SrAuP (#194) by r2SCAN -> cell volume per atom 23.2 Å^3/atom
La2Mn2Si2N (C2/m) by r2SCAN -> cell volume per atom 18.8 Å^3/atom
NaAu₄In₂ (#139) by r2SCAN -> cell volume per atom 20.4 Å^3/atom
Ca₂AlF₇ (#62) by r2SCAN -> cell volume per atom 12.8 Å^3/atom [measured: volume = 12.84 Å³/atom (diffraction)]
Cs₃Tl₇Bi₄ (#12) by r2SCAN+rVV10 -> cell volume per atom 36.6 Å^3/atom
BaGa₂As₂ (#10) by r2SCANh -> cell volume per atom 25.9 Å^3/atom [measured: BaGa2As2 (P21/c): volume = 25.62 Å³/atom (200 K, diffraction)]
FeP₃O₉ (#9) by r2SCAN+U -> cell volume per atom 12.3 Å^3/atom [measured: volume = 12.08 Å³/atom (diffraction)]
RaMg₂Sb₂ (#164) by optB86b-vdW -> cell volume per atom 33.4 Å^3/atom
Zn₅In₂S₈ (#119) by r2SCAN -> cell volume per atom 21.6 Å^3/atom
CeNiTl (P-62m) by r2SCAN -> cell volume per atom 21.8 Å^3/atom
Mg(BF₄)F (#15) by r2SCAN -> cell volume per atom 11.6 Å^3/atom
Y2Cu2O5 (Pnma) by r2SCAN+U -> cell volume per atom 13.8 Å^3/atom [measured: volume = 13.77 Å³/atom (diffraction)]
HfSeS (#156) by HSE06+D3 -> cell volume per atom 22.5 Å^3/atom
melilite-type Ba₂CdGe₂O₇ by HSE06 -> cell volume per atom 17.4 Å^3/atom
Mg3Ni2Ga (Fd-3m) by r2SCAN -> cell volume per atom 15.5 Å^3/atom [measured: volume = 15.80 Å³/atom (293 K, diffraction)]
orthorhombic RhGe by r2SCAN -> cell volume per atom 15.1 Å^3/atom [measured: volume = 15.01 Å³/atom (diffraction)]